Calculated properties

formula & symmetry & case & method & result & measured \\
\hline
Li2TaNbO6 & R3 & +1.5% biaxial strain in the (0001) plane & DFT (PBE) & calculated direct gap E_g,dir 4.082 eV & - \\
LiFe6P4 & P-6m2, No. 187 & - & DFT (PBE) & formation energy per atom -0.5 eV per atom & - \\
WVSeTe3 & P3m1 & on the lattice of WMoSeTe3 & rev-vdW-DF2 & largest on-site spin moment 0.805 Bohr magnetons & - \\
Hf5ZrN6 & P2/m, No. 10 & - & r2SCAN meta-GGA & lattice constant a 5.544 angstrom; b lattice parameter 3.196 angstrom; cell parameter along the c axis 7.842 angstrom; density 12.76 g/cm³; average distance from each atom to its closest neighbor 2.244 angstrom; lattice parameter β (conventional cell) 90.02 degrees & - \\
Hf3As4 & I-43d, No. 220 & - & r2SCAN meta-GGA & V/N 19 A^3/atom & - \\
Na2SrSnO4 & P-6m2, No. 187 & +1.6% uniaxial strain along [0001] & DFT (PBE) & effective mass of electrons 0.44 m₀ & - \\
GaAl6As7 & R3m & - & GFN1-xTB (tight binding) & V/N 22 A^3/atom & - \\
BiF3 & P6_3/mmc, No. 194 & - & PBE+D3(BJ) & V/N 13 A^3/atom & BiF3 (Fm-3m): volume = 12.10 Å³/atom (295 K, diffraction) \\